monoclinic BeF₆GdTl [P2₁/m] was studied in r²SCAN, where its volume equals 14.2 Å³/atom.

CsPO2F2 [Pnma] was studied in r²SCAN, where its volume equals 19.1 Å³/atom. In the lab, CsPO2F2 (Pnma) shows a volume of 19.26 Å³/atom (diffraction).

rhombohedral Co₉YZr₂ [R3m] was studied in r²SCAN, where its volume equals 13.7 Å³/atom.

orthorhombic AuGe₃La₃ [Imm2] was studied in r²SCAN, where its volume equals 26.0 Å³/atom.